Computed values

| compound | symmetry | case | lab value | theory | result |
|---|---|---|---|---|---|
| rock-salt sodium bromide | Fm3̄m, cubic | - | volume 26.65 Å³/atom (305 K, diffraction) | r2SCAN+D3(BJ) | V/N 26 Å³/atom |
| Cu₂CoSnS₄ (copper cobalt tin sulfide) | Fmm2, orthorhombic | +2% axial strain in the [001] direction | unstrained Cu2CoSnS4 (tetragonal, I-42m): density 4.577 g/cm³ (calculated from lattice parameters, X-ray) | GGA-PBEsol | a 7.483 Å; b-axis length 7.509 Å; c-axis length 10.70 Å; density 4.784 g/cm³; mean NN distance 2.260 Å; shortest bond length from Co to its first coordination sphere 2.214 Å |
| MgZnAl₄O₈ (magnesium zinc aluminum oxide) | F4̄3m, cubic | - | - | MACE-MPA-0 (machine-learned potential) | isotropic shear modulus μ (Hill approximation) 98.85 GPa; Hill-averaged Young's modulus 253.1 GPa; second-order elastic constant C11 275.6 GPa; second-order elastic constant C12 150.1 GPa; second-order elastic constant C44 134.1 GPa; Poisson's ratio (Voigt–Reuss–Hill average) 0.280 |
| PtPd₃Ni₂Si₃ (platinum palladium nickel silicide) | Amm2, orthorhombic | +2% axial strain in the [001] direction | - | GGA-PBEsol | a 3.481 Å; b-axis length 10.54 Å; c-axis length 6.398 Å; density 10.13 g/cm³; mean NN distance 2.359 Å; shortest bond length from Pt to its first coordination sphere 2.380 Å |